Simulation summary

PBEsol predicts that Ta3Ba4NaO12 in Im-3m (shear strain of +3% between the [110] and [001] directions) has an E_strain of 3.060 meV atom⁻¹ and a σ_shear of 2.339 GPa.

PBEsol predicts that Ru2BC3 in Fmm2 has a bulk modulus B of 290 GPa.

PET-OMat-S+D3(BJ) (machine-learned potential) predicts that Mg2SnCdSe4 in C2/m has a mean atomic volume of 22.4 Å³/atom.

r²SCAN predicts that Hf2NbTe6 in P-31c (remark: doubtful: it includes the strain energy of another functional's geometry) has a heat of formation of -0.79 eV atom⁻¹.

HSE06 predicts that CdNiCe in P-62m has a DOS within ~0.2 eV of E_F of 0.767 states/eV per atom.

rSCAN predicts that AlNbTiC in P-6m2 (remark: doubtful: it includes the strain energy of another functional's geometry) has an energy difference ΔE with respect to the P-3m1 arrangement having 0% dissimilar-atom pairs of 3.087 meV atom⁻¹.

PET-OMAD-S+D3(BJ) (machine-learned potential) gives C16H8F6O6S2 in P-1 (at 6 GPa) a mean atomic volume of 8.8 Å³/atom. As measured, C16H8F6O6S2 (P-1) at ambient pressure has a volume of 11.34 Å³/atom (100 K, diffraction).

HSE06 predicts that In2Nb3Hf in P1 (-1% equibiaxial strain in (001)) has a computed band gap E_g of 0.00 eV.

PBEsol predicts that Cd4Hg2S3Se3 in P3m1 (+1.6% equibiaxial strain in (0001)) has an E_strain of 3.443 meV atom⁻¹ and a mean in-plane normal stress in the tension-positive convention of 1.376 GPa.

OFR2 predicts that TaRu in Cmcm (on the lattice of TaCu) (remark: doubtful) has a mean carrier speed at the Fermi energy of 3.536 10⁵ m/s.

optPBE-vdW gives FeVTa6 in Pmmm a computed band gap E_g of 0.00 eV.

PBEsol gives ZnAgCr4S8 in F-43m a magnetic moment of 0.79 μ_B/atom.

r²SCAN gives PbSrBa2S4 in P2/m (fixed Ba2SrCaS4 cell) (remark: doubtful) an average electron effective mass of 0.48 m_0.

PBEsol gives La2UO6 in P-3m1 a computed band gap E_g of 1.85 eV.

r²SCAN gives Cu2PtMn in I4/mmm (parallel magnetic moments) a magnetic moment of 1.08 μ_B/atom.

PBE0@PBE predicts that MoTa2O8 in Cmm2 (+2.4% equibiaxial strain in (100)) has a computed band gap E_g of 3.56 eV.

r²SCAN predicts that CaTiRhP2 in I-4m2 (on the lattice of CaMnRhP2) has a DOS within ~0.2 eV of E_F of 0.849 states/eV per atom.

GW (G0W0@HSE06) predicts that Zn4MgSSe4 in I-4m2 (fixed CdZn4SSe4 cell) has a computed minimum vertical band gap of 3.072 eV.

TPSSh gives Zn3MnTe4 in R3m (UUD spin structure) (remark: doubtful: the k-mesh, or the interpolation on it, may be too coarse) a relative total energy (ferromagnetic start = 0) of -10.89 meV per Mn atom.

BEEF-vdW gives OsMnCsO6 in P-31m a DOS within ~0.4 eV of E_F of 0.406 states/eV per atom, a degree of spin polarisation around E_F of 23.97 % and a maximum spin magnetic moment on a single atom of 1.859 μB.

PBEsol gives Pb5Pt2 in R-3m a mean atomic volume of 26.4 Å³/atom.

PBEsol gives Co2IrRu3Ti2 in Pmm2 a mean atomic volume of 12.9 Å³/atom.

EAM (force field) predicts that A15 AuTa3 (under biaxial strain of -3% in the (111) plane, other dimensions fixed) has an E_strain of 39.36 meV atom⁻¹ and a mean in-plane normal stress in the tension-positive convention of -11.30 GPa.

HSE06 gives SnCo4Nb8Sb3 in Cm (under biaxial strain of -3.6% in the (100) plane, other dimensions fixed) a DOS within ~0.4 eV of E_F of 0.425 states/eV per atom, an E_strain of 59.71 meV atom⁻¹ and a mean in-plane normal stress in the tension-positive convention of -16.89 GPa.

HSE06 gives Nb5AlC2 in P-6m2 a DOS within ~0.2 eV of E_F of 0.404 states/eV per atom.

TASK predicts that BiAlO3 in C2/m has an energy at which optical absorption first reaches 10 per micrometre of 4.474 eV, an optical reflectivity at a wavelength of 589 nm of 13.19 %, a real refractive index (589 nm) of 2.141, a 589 nm extinction coefficient of 0.000, a real refractive index (193 nm) of 2.501 and a 193 nm extinction coefficient of 1.160.

HISS predicts that AlMn2B2 MAB phase in Cmmm has a computed band gap E_g of 0.00 eV. In experiments on AlMn2B2 (Cmmm), the band gap is 0 eV (metallic, no gap).

HSE06 gives LiNa2PSe4 in I-4 a mean atomic volume of 25.0 Å³/atom.

HSE06+D3 gives AlS2 in P-1 a bulk modulus B of 18 GPa.

SCAN predicts that Al7PSb6 in I-4m2 has a harmonic mean of the directional hole effective masses of 0.211 m_0.

HSEsol predicts that NiPdAuZn3 in I4/mmm (+1.5% biaxial strain in the (110) plane, other dimensions held) has a DOS within ~0.4 eV of E_F of 0.246 states/eV per atom.

optPBE-vdW predicts that AgPd4Mo in Pmmm (-1.2% equibiaxial strain in (010)) has a mean atomic volume of 15.6 Å³/atom.